r2SCAN+rVV10 gives C<sub>9</sub>H<sub>11</sub>NOS (space group P-1, #2) a bulk over shear modulus of 2.13, a longitudinal sound speed of 3.61 km/s, a transverse sound speed of 1.94 km/s, a mean sound speed of 2.17 km/s, a Debye temperature of 307 K and a minimum lattice thermal conductivity of 0.94 W/(m K). r2SCAN meta-GGA predicts that Hf<sub>2</sub>S<sub>3</sub> (space group C2/m, #12) (remark: metallic, and in good metals electrons carry most of the heat) has a bulk over shear modulus of 1.65, a longitudinal sound speed of 4.65 km/s, a transverse sound speed of 2.69 km/s, a mean sound speed of 2.99 km/s, a Debye temperature of 329 K and a minimum lattice thermal conductivity of 0.76 W/(m K). r2SCAN meta-GGA gives BiInV<sub>2</sub>O<sub>8</sub> (space group P-3m1, #164) a bulk over shear modulus of 3.74, a longitudinal sound speed of 5.28 km/s, a transverse sound speed of 2.35 km/s, a mean sound speed of 2.65 km/s, a Debye temperature of 319 K and a minimum lattice thermal conductivity of 0.91 W/(m K). r2SCAN+rVV10 gives RbHg<sub>3</sub>Br<sub>7</sub> (space group C2/m, #12) a bulk over shear modulus of 2.00, a longitudinal sound speed of 2.01 km/s, a transverse sound speed of 1.10 km/s, a mean sound speed of 1.23 km/s, a Debye temperature of 115 K and a minimum lattice thermal conductivity of 0.23 W/(m K). r2SCAN meta-GGA gives La4Ge3Si (space group Pmm2) (remark: metallic, and in good metals electrons carry most of the heat) a bulk over shear modulus of 1.60, a longitudinal sound speed of 4.47 km/s, a transverse sound speed of 2.61 km/s, a mean sound speed of 2.90 km/s, a Debye temperature of 288 K and a minimum lattice thermal conductivity of 0.60 W/(m K). r2SCAN meta-GGA gives Sc<sub>4</sub>PtCu<sub>2</sub>Ag (space group R-3m, #166) (remark: metallic, and in good metals electrons carry most of the heat) a bulk over shear modulus of 2.65, a longitudinal sound speed of 4.75 km/s, a transverse sound speed of 2.38 km/s, a mean sound speed of 2.67 km/s, a Debye temperature of 304 K and a minimum lattice thermal conductivity of 0.77 W/(m K). r2SCAN meta-GGA gives ZnReF6 (space group R-3) a bulk over shear modulus of 1.19, a longitudinal sound speed of 3.24 km/s, a transverse sound speed of 2.04 km/s, a mean sound speed of 2.25 km/s, a Debye temperature of 285 K and a minimum lattice thermal conductivity of 0.74 W/(m K). r2SCAN meta-GGA predicts that Li<sub>2</sub>Ag<sub>4</sub>P<sub>6</sub>O<sub>18</sub>·2H<sub>2</sub>O (space group P-1, #2) has a bulk over shear modulus of 3.08, a longitudinal sound speed of 4.30 km/s, a transverse sound speed of 2.04 km/s, a mean sound speed of 2.30 km/s, a Debye temperature of 299 K and a minimum lattice thermal conductivity of 0.89 W/(m K). r2SCAN+rVV10 gives Rb<sub>6</sub>HgS<sub>4</sub> (space group P6<sub>3</sub>mc, #186) a bulk over shear modulus of 2.33, a longitudinal sound speed of 3.07 km/s, a transverse sound speed of 1.60 km/s, a mean sound speed of 1.79 km/s, a Debye temperature of 166 K and a minimum lattice thermal conductivity of 0.34 W/(m K). r2SCAN+rVV10 predicts that Se<sub>2</sub>S (space group C2, #5) has a bulk over shear modulus of 1.90, a longitudinal sound speed of 2.85 km/s, a transverse sound speed of 1.58 km/s, a mean sound speed of 1.76 km/s, a Debye temperature of 177 K and a minimum lattice thermal conductivity of 0.38 W/(m K). r2SCAN meta-GGA gives TaRu<sub>2</sub>P (space group Pnma, #62) (remark: metallic, and in good metals electrons carry most of the heat) a bulk over shear modulus of 1.88, a longitudinal sound speed of 6.21 km/s, a transverse sound speed of 3.47 km/s, a mean sound speed of 3.86 km/s, a Debye temperature of 476 K and a minimum lattice thermal conductivity of 1.3 W/(m K). r2SCAN+rVV10 gives C9H9N5O3 (space group Cc) a bulk over shear modulus of 4.33, a longitudinal sound speed of 3.78 km/s, a transverse sound speed of 1.59 km/s, a mean sound speed of 1.80 km/s, a Debye temperature of 251 K and a minimum lattice thermal conductivity of 0.85 W/(m K). r2SCAN meta-GGA predicts that ZrGe<sub>3</sub> (space group Cmcm, #63) (remark: metallic, and in good metals electrons carry most of the heat) has a bulk over shear modulus of 1.50, a longitudinal sound speed of 5.39 km/s, a transverse sound speed of 3.21 km/s, a mean sound speed of 3.55 km/s, a Debye temperature of 401 K and a minimum lattice thermal conductivity of 0.94 W/(m K). r2SCAN+rVV10 gives Sn<sub>2</sub>Sb<sub>2</sub>Se<sub>5</sub> (space group P-3m1, #164) a bulk over shear modulus of 1.65, a longitudinal sound speed of 3.49 km/s, a transverse sound speed of 2.02 km/s, a mean sound speed of 2.24 km/s, a Debye temperature of 223 K and a minimum lattice thermal conductivity of 0.47 W/(m K). In experiments on Ba4Ru3O10 (Cmce), the Debye temperature is 317 K (polycrystal, calorimetric, heat capacity). r2SCAN meta-GGA predicts that Ba<sub>4</sub>Ru<sub>3</sub>O<sub>10</sub> (space group I4/mmm, #139) (remark: metallic, and in good metals electrons carry most of the heat) has a bulk over shear modulus of 1.91, a longitudinal sound speed of 5.89 km/s, a transverse sound speed of 3.27 km/s, a mean sound speed of 3.64 km/s, a Debye temperature of 451 K and a minimum lattice thermal conductivity of 1.2 W/(m K). r2SCAN meta-GGA gives Na<sub>8</sub>TiP<sub>4</sub> (space group Fd-3m, #227) a bulk over shear modulus of 1.76, a longitudinal sound speed of 5.20 km/s, a transverse sound speed of 2.96 km/s, a mean sound speed of 3.29 km/s, a Debye temperature of 344 K and a minimum lattice thermal conductivity of 0.76 W/(m K).